Calculated properties

Q: What does r2SCAN+rVV10 give for Pb replacing Ga (site 2 of 2) in barium gallium oxide (BaGa$_{4}$O$_{7}$) (Pmn2$_{1}$) (1 out of 16)?
A: The theoretical widest gap in the density of states around E$_{F}$ is 1.318 eV and the theoretical electronic gap between occupied and empty levels is 0.800 eV.

Q: What does r2SCAN+D3(BJ)-ATM give for Lu substituting for La in La3ZnAlS7 (P63) (1 in 12)?
A: The theoretical widest gap in the density of states around E$_{F}$ is 2.799 eV and the theoretical electronic gap between occupied and empty levels is 2.799 eV.

Task: estimate the DD-PBE0 result for Ir substituting for Si in alpha-cristobalite SiO2 (P41212) (1 in 8).
Answer: theoretical widest gap in the density of states around E$_{F}$ 6.189 eV, theoretical electronic gap between occupied and empty levels 6.189 eV, total magnetization of the cell 3 Bohr magnetons and maximum spin magnetic moment on a single atom 1.630 Bohr magnetons
Experiment gives undoped SiO2 (quartz, P3121) a band gap of 9.0 eV (approximate).

Q: What does HSE06 hybrid DFT give for Te substituting for S in Mg4SSe3 (Pmn21) (1 in 8)?
A: The theoretical widest gap in the density of states around E$_{F}$ is 3.594 eV and the theoretical electronic gap between occupied and empty levels is 3.594 eV.

Q: What does r2SCAN meta-GGA give for Se replacing Ni in Ni$_{2}$SiO$_{4}$ (Fd$\bar{3}$m) (1 out of 8)?
A: The theoretical widest gap in the density of states around E$_{F}$ is 1.243 eV and the theoretical electronic gap between occupied and empty levels is 1.243 eV.

Q: What does r2SCAN+D4 give for a neutral native Se interstitial in MgZn$_{5}$Se$_{2}$Te$_{4}$ (P3m1) (36-atom supercell)?
A: The theoretical widest gap in the density of states around E$_{F}$ is 0.775 eV and the theoretical electronic gap between occupied and empty levels is 0.775 eV.

Task: estimate the HSE06 hybrid DFT result for YC$_{3}$O$_{6}$H$_{3}$ (R3m).
Answer: theoretical widest gap in the density of states around E$_{F}$ 5.908 eV and theoretical electronic gap between occupied and empty levels 5.908 eV

Q: What does PBEsol+U give for Co$_{4}$B$_{6}$O$_{13}$ (I$\bar{4}$3m) (remark: not the ground state)?
A: The theoretical widest gap in the density of states around E$_{F}$ is 3.631 eV and the theoretical electronic gap between occupied and empty levels is 3.631 eV.

Task: estimate the N12-SX result for Cd$_{2}$Hg$_{2}$Se$_{3}$Te (P1).
Answer: theoretical widest gap in the density of states around E$_{F}$ 0.369 eV and theoretical electronic gap between occupied and empty levels 0.369 eV

Q: What does r2SCAN0 give for Nb substituting for Ag in AgAlO2 (P63/mmc) (1 in 8) (remark: doubtful: the moment doesn't fit the electron count, so bands are partly filled on this k-mesh)?
A: The theoretical widest gap in the density of states around E$_{F}$ is 0.207 eV, the theoretical electronic gap between occupied and empty levels is 0.000 eV, the total magnetization of the cell is 1 Bohr magnetons and the maximum spin magnetic moment on a single atom is 0.766 Bohr magnetons.
Experimentally, undoped AgAlO2 (β, cristobalite type) has a band gap of 2.83 eV.

Task: estimate the HISS result for Sn substituting for Si in MgSiO3 post-perovskite (Cmcm) (1 in 12).
Answer: theoretical widest gap in the density of states around E$_{F}$ 7.691 eV and theoretical electronic gap between occupied and empty levels 7.691 eV
Experimentally, undoped MgSiO3 (enstatite, Pbca) has a band gap of 8.8 eV (300 K, normal-incidence specular reflectance).

Task: estimate the HSE06 hybrid DFT result for Hg$_{5}$O$_{4}$Br$_{2}$ (Ibam).
Answer: theoretical widest gap in the density of states around E$_{F}$ 1.235 eV and theoretical electronic gap between occupied and empty levels 1.235 eV

Task: estimate the HSE06 hybrid DFT result for I replacing Te (next to 3 Pb and 3 Sn) in lead tin telluride (Pb$_{3}$SnTe$_{4}$) (R$\bar{3}$m) (1 out of 16).
Answer: theoretical widest gap in the density of states around E$_{F}$ 0.744 eV and theoretical electronic gap between occupied and empty levels 0.000 eV

Task: estimate the vdW-DF-cx result for AlF3 (Pm-3m).
Answer: theoretical widest gap in the density of states around E$_{F}$ 7.862 eV and theoretical electronic gap between occupied and empty levels 7.862 eV
In experiments on AlF3 (R-3c), the band gap is 11.0 eV (approximate value).

Task: estimate the HSE06 hybrid DFT result for Te substituting for Se (site 2 of 5) in Cd2Hg8S5Se5 (P1) (1 in 10).
Answer: theoretical widest gap in the density of states around E$_{F}$ 0.328 eV and theoretical electronic gap between occupied and empty levels 0.328 eV

Q: What does HSE06 hybrid DFT give for Rb$_{2}$TeAt$_{6}$ (I4/m)?
A: The theoretical widest gap in the density of states around E$_{F}$ is 1.665 eV and the theoretical electronic gap between occupied and empty levels is 1.665 eV.

Q: What does r2SCAN0 give for scandium bismuth indium oxide (ScBi$_{2}$InO$_{6}$) (R3)?
A: The theoretical widest gap in the density of states around E$_{F}$ is 5.384 eV and the theoretical electronic gap between occupied and empty levels is 5.384 eV.

Q: What does B1WC give for silver gold sulfide (AgAuS) (P2$_{1}$/m)?
A: The theoretical widest gap in the density of states around E$_{F}$ is 1.402 eV and the theoretical electronic gap between occupied and empty levels is 1.402 eV.

Task: estimate the N12-SX result for N replacing O (site 1 of 3) in InWO$_{4}$F (C2/m) (1 out of 16).
Answer: theoretical widest gap in the density of states around E$_{F}$ 3.049 eV, theoretical electronic gap between occupied and empty levels 2.222 eV, total magnetization of the cell 1 Bohr magnetons and maximum spin magnetic moment on a single atom 0.574 Bohr magnetons

Task: estimate the HSE06 hybrid DFT result for zirconium iron silicide (ZrFe$_{2}$Si) (Fm$\bar{3}$m).
Answer: theoretical widest gap in the density of states around E$_{F}$ 2.106 eV and theoretical electronic gap between occupied and empty levels 2.106 eV

Task: estimate the HSE06 hybrid DFT result for Co replacing S (site 3 of 8) in AsS$_{2}$ (P2$_{1}$) (1 out of 16).
Answer: theoretical widest gap in the density of states around E$_{F}$ 1.447 eV, theoretical electronic gap between occupied and empty levels 1.447 eV, total magnetization of the cell 1 Bohr magnetons and maximum spin magnetic moment on a single atom 1.550 Bohr magnetons

Q: What does HSE06 hybrid DFT give for Ag replacing Sr in B1 SrO (1 out of 16)?
A: The theoretical widest gap in the density of states around E$_{F}$ is 3.601 eV and the theoretical electronic gap between occupied and empty levels is 0.000 eV.
Experimentally, undoped SrO (Fm-3m) has a band gap of 5.7 eV.

Q: What does DD-RSH-CAM give for Cl replacing O (next to 1 W) in barium tungsten molybdenum oxide (Ba$_{2}$WMoO$_{8}$) (I$\bar{4}$) (1 out of 16) (remark: doubtful)?
A: The theoretical widest gap in the density of states around E$_{F}$ is 3.474 eV.

Q: What does DD-RSH-CAM give for wolframite-type InVO4 (P2/c)?
A: The theoretical widest gap in the density of states around E$_{F}$ is 4.091 eV and the theoretical electronic gap between occupied and empty levels is 4.091 eV.